[vdW-DF-cx] Lu2Si2O7 (space group C2/m), at 3 GPa: volume = 12.3 Å³ per atom [lab value: Lu2Si2O7 (C2/m) at ambient pressure: volume = 12.51 Å³/atom (293 K, diffraction)]
[r2SCAN meta-GGA] SrZrSO6 (space group No. 149): volume = 13.1 Å³ per atom
[DFT (PBEsol)] calcium aluminum fluoride CaAlF6 (space group No. 225): volume = 16.5 Å³ per atom
[rev-vdW-DF2] Sn2S3Se (space group No. 12): volume = 24.3 Å³ per atom
[DFT (PBEsol)] intermetallic LiZrIrSn (space group No. 216): volume = 16.5 Å³ per atom
[r2SCAN meta-GGA] intermetallic NiAu2CuSn4 (space group No. 12): volume = 20.1 Å³ per atom
[r2SCAN meta-GGA] intermetallic Li2Pt2Ga (space group No. 71): volume = 15.7 Å³ per atom
[HISS] barium gold silicide BaAu2Si (space group No. 194): volume = 24.8 Å³ per atom